Computed values

CoCu5Al4 (010) surface in C2/m, #12, t_film = 4.0 Å
functional: DFT (r2SCAN)
spin polarisation near the Fermi level: -11.07 %
largest spin moment on one atom: 1.764 μB

Mn2Co2SiGe in Pmn21, #31
functional: DFT (PBEsol)
spin polarisation near the Fermi level: -25.12 %
largest spin moment on one atom: 2.899 μB
energy of mixing from MnCoSi and MnCoGe in the Pnma structure: 4.680 meV/atom

Rb2OsF6 in P-3m1, neutral F interstitial, 27-atom cell
functional: r²SCAN+rVV10
spin polarisation near the Fermi level: -97.21 %
net spin moment of the cell: 5 μB
largest spin moment on one atom: 1.223 μB

Co3Ni3Cu4 in P3m1, #156, substitutional Ir on the Co site (next to 9 Co and 3 Cu), 11.1% Ir substitution
functional: DFT (r2SCAN)
remark: doubtful
spin polarisation near the Fermi level: -52.61 %
net spin moment of the cell: 20.79 μB

LiTl2TiCl6 in R-3, #148
functional: r²SCAN+rVV10
spin polarisation near the Fermi level: 100 %
largest spin moment on one atom: 0.879 μB

Fe6PtPdNi2 in P4mm, (110) surface, 5.6 Å film
functional: DFT (r2SCAN)
remark: doubtful
spin polarisation near the Fermi level: -52.83 %

face-centered cubic iridium, Co on a lattice site, 12.5% Co substitution
functional: rSCAN
spin polarisation near the Fermi level: -1.64 %

BaMn2PAs in I4mm, #107, substitutional Ga on the Mn site, substitution level 1/10
functional: DFT (r2SCAN)
spin polarisation near the Fermi level: -30.39 %
net spin moment of the cell: 40.76 μB
largest spin moment on one atom: 4.164 μB

PtCo3Rh2Al6 in Amm2, #38
functional: hybrid DFT (HSE06)
remark: doubtful
spin polarisation near the Fermi level: 18.64 %

fcc silver, Fe on a lattice site, substitution level 1/27
functional: DFT (PBEsol)
spin polarisation near the Fermi level: -28.13 %

Fe5Ni6Ge (001) surface in Immm, #71, t_film = 15.7 Å
functional: DFT (PBEsol)
remark: doubtful
spin polarisation near the Fermi level: -42.32 %

Gd2Au2Sn (100) surface in P4/mbm, #127, t_film = 3.9 Å
functional: hybrid DFT (HSE06)
spin polarisation near the Fermi level: 16.33 %
largest spin moment on one atom: 7.215 μB

Ba2Ag2CoO2Se2 (100) surface in I4/mmm, #139, t_film = 8.1 Å
functional: DFT (PBEsol)
spin polarisation near the Fermi level: -56.68 %
largest spin moment on one atom: 2.120 μB

EuGa4 in I4/mmm, #139
functional: DFT (r2SCAN)
spin polarisation near the Fermi level: 61.69 %
largest spin moment on one atom: 6.904 μB

Co3CuAl4 in P4/mmm, #123, substitutional Ge on the Al site (13-fold site), substitution level 1/16
functional: hybrid DFT (HSE06)
spin polarisation near the Fermi level: 1.13 %
largest spin moment on one atom: 1.035 μB

Fe4Co3 (0001) surface in R-3m, #166, t_film = 5.7 Å
functional: DFT (r2SCAN)
remark: doubtful
spin polarisation near the Fermi level: -6.42 %

scheelite ErCrO4
functional: DFT (PBEsol)
remark: doubtful: differences from other cells or methods may come from unequal k-meshes, smearings or other settings
spin polarisation near the Fermi level: -39.77 %

Co4Ga3Ge in P4/mmm, #123, substitutional Ir on the Co site (8-fold site), substitution level 1/16
functional: DFT (PBEsol)
remark: doubtful: the average over energy may be far from the value at the Fermi level itself, and can even change the other way
spin polarisation near the Fermi level: 11.24 %

Heusler MnRh2Al (110) surface, t_film = 4.2 Å
functional: DFT-LDA
remark: doubtful
spin polarisation near the Fermi level: 30.82 %

PtNiCu2 in I-4m2, #119, substitutional Co on the Cu site (site 1 of 2), 10% Co substitution
functional: DFT (PBEsol)
spin polarisation near the Fermi level: -30.58 %
net spin moment of the cell: 4.501 μB
largest spin moment on one atom: 1.790 μB

VNi14Ge in P4/mmm, #123, neutral Ni vacancy (site 3 of 5), cell size N_atoms = 32
functional: r²SCAN+rVV10
remark: doubtful
spin polarisation near the Fermi level: -60.05 %
net spin moment of the cell: 12.18 μB
largest spin moment on one atom: 0.964 μB

Fe3Ni8 in C2/m, (110) surface, 9.5 Å film
functional: HSE12s
remark: doubtful: the run may have ended in a false, metastable or unconverged electronic or spin state
spin polarisation near the Fermi level: 12.98 %
largest spin moment on one atom: 3.602 μB

D03 Fe3Ga in Fm-3m
functional: r²SCAN+rVV10
spin polarisation near the Fermi level: -55.19 %
largest spin moment on one atom: 2.688 μB
experiment: ordered moment = 1.7 μB (for Fe)

Fe2Hf3Si4 in C2/m, #12, neutral Fe on the Si site (next to 1 Fe and 2 Si), cell size N_atoms = 36
functional: MVS
spin polarisation near the Fermi level: -20.76 %
largest spin moment on one atom: 2.160 μB

MnAl2Ge, film with its surfaces parallel to the (001) planes, thickness ≈ 8 Å, indices referred to the ordered cell
functional: DFT (PBEsol)
remark: doubtful
spin polarisation near the Fermi level: -36.64 %